pyrite-type CuS2: calculated and measured properties

Highest zone-center phonon (calculated without LO-TO splitting)
- calculated, PET-OMAD-S (machine-learned potential): 510.7 cm⁻¹
- calculated, PBEsol: 507.2 cm⁻¹
- experiment: 512 cm⁻¹ (powder, Raman scattering in a diamond anvil cell)

Band gap
- calculated, PBEsol: 0.00 eV
- calculated, rSCAN: 0.00 eV
- calculated, r2SCAN: 0.00 eV
- calculated, r2SCAN+D4: 0.00 eV
- calculated, revTPSS: 0.00 eV
- calculated, PBE: 0.00 eV
- calculated, HSE06: 0.00 eV
- calculated, r2SCAN+rVV10: 0.00 eV
- calculated, LDA: 0.00 eV
- calculated, PBE+D3: 0.00 eV
- calculated, vdW-DF-cx: 0.00 eV
- calculated, r2SCAN+D3(BJ): 0.00 eV
- experiment: 0 eV (pyrite, a metal, no gap)

Electron-phonon coupling
- calculated, linear response in r2SCAN: 0.51
- calculated, linear response in PBEsol: 0.49
- experiment: 0.47 (by McMillan's formula, from Tc and the Debye temperature)

Volume
- calculated, SevenNet-l3i5 (machine-learned potential): 16.3 Å³/atom
- calculated, PET-OMat-S (machine-learned potential): 16.35 Å³/atom
- calculated, PET-OMAD-S (machine-learned potential): 15.48 Å³/atom
- calculated, r2SCAN+rVV10: 15.9 Å³/atom
- calculated, LDA: 15.09 Å³/atom
- calculated, PBE: 16.44 Å³/atom
- calculated, r2SCAN: 16.13 Å³/atom
- calculated, PBEsol: 15.51 Å³/atom
- experiment: 16.17 Å³/atom (diffraction)

Superconducting temperature
- calculated, isotropic Eliashberg theory in r2SCAN: 1.5 K
- calculated, isotropic Eliashberg theory in PBEsol: 1.2 K
- calculated, anisotropic Eliashberg theory in r2SCAN: 1.6 K
- calculated, anisotropic Eliashberg theory in PBEsol: 1.3 K
- experiment: 1.51 K (pyrite)
- experiment: 1.56 K (pyrite type, superconducting below this temperature)
- experiment: 1.5 K (by resistivity and heat capacity, on a single crystal)

Debye temperature
- calculated, PET-OMAD-S (machine-learned potential): 343.8 K
- calculated, r2SCAN: 383 K
- calculated, PBEsol: 398.6 K
- experiment: 388 K (calorimetric, low-temperature specific heat)

Density
- calculated, r2SCAN: 4.38 g/cm³
- calculated, PBE: 4.298 g/cm³
- calculated, LDA: 4.683 g/cm³
- calculated, r2SCAN+rVV10: 4.44 g/cm³
- calculated, PBEsol: 4.556 g/cm³
- experiment: 4.24 g/cm³ (pyrite type)

Lattice constant a
- calculated, r2SCAN: 5.784 Å
- calculated, PBE: 5.821 Å
- calculated, LDA: 5.657 Å
- calculated, PBEsol: 5.72 Å
- experiment: 5.79 Å (pyrite, synthesized under high pressure)
- experiment: 5.789 Å (diffraction)

Bulk modulus
- calculated, PBEsol: 93.74 GPa
- calculated, r2SCAN+rVV10: 92 GPa
- calculated, the RPA on the bulk modulus (on r2SCAN's orbitals): 85 GPa
- calculated, PET-OMAD-S (machine-learned potential): 92.13 GPa
- calculated, r2SCAN: 87 GPa
- calculated, PBE: 77 GPa
- experiment: 99 GPa (powder, synchrotron X-ray diffraction in a diamond anvil cell to 29.6 GPa)
- experiment: 98.8 GPa (powder, X-ray diffraction to 7 GPa)